- niobium indium telluride Nb₅In₂Te₂ in I4/mmm: PBEsol energy of formation -0.16 eV per atom
- niobium tin boride Nb₃Sn₂B₄ in Cmmm: r2SCAN density 7.46 g/cm³, cohesive energy 6.14 eV/atom, states at Fermi level 0.346 per eV per atom
- K4CaUSi4O14 in P-4n2: HSE06 net moment 0.00 μB per atom
- K₁₁Pt₄(HSO₃)₄(SO₃)₄Br₂Cl₇ in P1, spin-paired calculation: r2SCAN density 3.28 g/cm³, cohesive energy 3.92 eV/atom
- platinum telluride Pt₃Te₈ in R3̄, (112̄0) facet: r2SCAN+rVV10 surface energy 0.49 J/m²
- praseodymium silicide Pr₅Si₄ in P6/mmm: r2SCAN volume 26.1 Å³ per atom [expt.: Pr5Si4 (P41212): volume 25.97 Å³/atom (diffraction)]
- Ta-Os-Ir compound TaOsIr in Pnma, (101) facet: r2SCAN work function 4.31 eV
- YCuO2 in Pmmn: r2SCAN+U volume 13.3 Å³ per atom
- LuAgS2 in P3m1: HSE06 calculated band gap 3.13 eV
- Cs₂MgGeCl₆ in Amm2: r2SCAN density 3.34 g/cm³, energy above competing phases 31 meV/atom, cohesive energy 3.35 eV/atom
- strontium iridium oxide Sr₃IrO₆ in P2₁/c, (112) facet: r2SCAN ionization potential 4.39 eV
- CsCa₃SiAs in P4/nmm: r2SCAN, for its lowest face surface energy 0.14 J/m², ionisation energy of the face 1.66 eV
- TlNi15CrSi7O32 in Cm: r2SCAN+U shear modulus 96 GPa, Young's modulus 249 GPa
- B5C6N5 in Cc: a fit to the RPA's screening (on r2SCAN's bands) inverse range of the screening 1.28 Å⁻¹
- calcium peroxide in Pa3̄: r2SCAN density-of-states mass of the electrons 19.88 mₑ, density-of-states mass of the holes 8.48 mₑ, electrons' least distance to the next band, among the states near their edge 0.00 eV, electron mass in the lightest direction 4.66 mₑ, electron mass in the heaviest direction 4.66 mₑ, distance from the electrons' edge to the other spin's 0.00 eV
- AlHSiO₄ in P2/m: HSE06 calculated band gap 7.53 eV